Calculated properties

1. CaRhO6Br (P312): MS2 calculated Eg 1.0 eV
2. TaC (Cmcm): SCAN calculated Eg 0.0 eV
3. WFeSr2O6 (Fm-3m), spin-polarized, FM: HSE (remark: doubtful: the run may have ended in a false, metastable or unconverged electronic or spin state) maximum local spin moment 0.000 μ_B; vs observed: WFeSr2O6 (P21/c): ordered moment = 3.86 μB (for Fe, 10 K, neutron powder diffraction)
4. GaNiO3 (P63/mmc), fixed MnGaO3 cell: GGA-PBEsol DOS near EF (about ±0.2 eV) 0.264 states/eV per atom, spin polarization near the Fermi level 97.01 %, maximum local spin moment 0.755 μ_B
5. PdSrTe (I41md): r²SCAN lattice parameter a 4.487 Å, lattice constant c 16.25 Å, density 6.529 g/cc, mean NN distance 2.906 Å
6. Nb2Cd2O7 (C2/m): r²SCAN electron effective mass m* 1.44 m0
7. AgPt4Y (F-43m): RPA@r2SCAN (remark: doubtful: it includes the strain energy of another functional's geometry) ΔHf -0.7 eV atom⁻¹
8. Hg3Be2SSe4 (I-4m2): optPBE-vdW mean atomic volume 24 Å3/atom